[DFT-r2SCAN] FeAl2B2 (P4/mbm): mean atomic volume = 9.5 A^3/atom
[r2SCAN+rVV10] rhombohedral Pm7RhBr12 (R-3, No. 148): mean atomic volume = 32.4 A^3/atom
[DFT-r2SCAN] tetragonal Ta4CoP (I422, No. 97): mean atomic volume = 15.3 A^3/atom
[DFT-r2SCAN] PdPtAgZn (P4mm): mean atomic volume = 15.1 A^3/atom
[DFT-r2SCAN] hexagonal Ti3NiAl3Si2 (P-62m, No. 189): mean atomic volume = 14.5 A^3/atom
[DFT-r2SCAN] orthorhombic BiSbO4 (Cmcm, No. 63): mean atomic volume = 13.7 A^3/atom [measured: BiSbO4 (C2/c): volume = 12.86 Å³/atom (293 K, diffraction)]
[r2SCAN+rVV10] rhombohedral Rb4Ce3VS8 (R-3m, No. 166): mean atomic volume = 27.4 A^3/atom
[DFT-r2SCAN] MoRh4Ir (Cmmm): mean atomic volume = 14.1 A^3/atom
[DFT-r2SCAN] BiZr3F15 (P-1): mean atomic volume = 13.6 A^3/atom
[r2SCAN+rVV10] SrEuPBr (R3m): mean atomic volume = 29.9 A^3/atom
[DFT-r2SCAN] RbNaCu2F6 (P4/mmm): mean atomic volume = 12.8 A^3/atom
[DFT-r2SCAN] orthorhombic ScNi4Si (Cmmm, No. 65): mean atomic volume = 12.5 A^3/atom
[DFT-r2SCAN] orthorhombic La2InSn5 (Pbam, No. 55): mean atomic volume = 27.6 A^3/atom
[DFT-r2SCAN] hexagonal HoRhSn (P-62m, No. 189): mean atomic volume = 20.6 A^3/atom [measured: volume = 20.66 Å³/atom (diffraction)]
[DFT-r2SCAN] tetragonal NiAu2Zn4 (I4/mmm, No. 139): mean atomic volume = 15.2 A^3/atom
[r2SCAN+rVV10] monoclinic OsBr6Cl2 (P2_1/c, No. 14): mean atomic volume = 28.6 A^3/atom
[DFT-r2SCAN] MgTi3Zn4 (Pmmm): mean atomic volume = 15.7 A^3/atom
[DFT-r2SCAN] tetragonal Na5CoO2Se (P4/mmm, No. 123): mean atomic volume = 19.1 A^3/atom
[DFT-r2SCAN] rhombohedral YAgOS (R-3m, No. 166): mean atomic volume = 17.4 A^3/atom
[r2SCAN+rVV10] C10H9BrCuNS (P-1): mean atomic volume = 11.1 A^3/atom [measured: volume = 11.97 Å³/atom (293 K, diffraction)]
[DFT-r2SCAN] monoclinic Ce2Re2Si2C (C2/m, No. 12): mean atomic volume = 18.2 A^3/atom
[r2SCAN+rVV10] rhombohedral ordered Cs0.625K0.375I (R-3m, No. 166): mean atomic volume = 51.3 A^3/atom
[r2SCAN+rVV10] orthorhombic SrSb2Se4 (Cmcm, No. 63): mean atomic volume = 27.8 A^3/atom
[DFT-r2SCAN] tetragonal Pd6AgAl (P4/mmm, No. 123): mean atomic volume = 15.0 A^3/atom
[r2SCAN+U] tetragonal Ba2AlMoO6 (I4/mmm, No. 139): mean atomic volume = 12.5 A^3/atom
[DFT-r2SCAN] Sc2ZrRh4Zn (R-3m): mean atomic volume = 16.0 A^3/atom
[DFT-r2SCAN] Bi2MgHfO6 (R3): mean atomic volume = 13.6 A^3/atom
[r2SCAN+rVV10] monoclinic Rb3Ba2PaS6 (C2/m, No. 12): mean atomic volume = 31.8 A^3/atom
[DFT-r2SCAN] trigonal RaGaAlO4 (P321, No. 150): mean atomic volume = 16.0 A^3/atom
[DFT-r2SCAN] orthorhombic YRuIr (Imma, No. 74): mean atomic volume = 17.8 A^3/atom
[r2SCAN+rVV10] rhombohedral LaAlBr (R-3m, No. 166): mean atomic volume = 30.2 A^3/atom
[DFT-r2SCAN] Ti8FeSi2 (Immm): mean atomic volume = 15.4 A^3/atom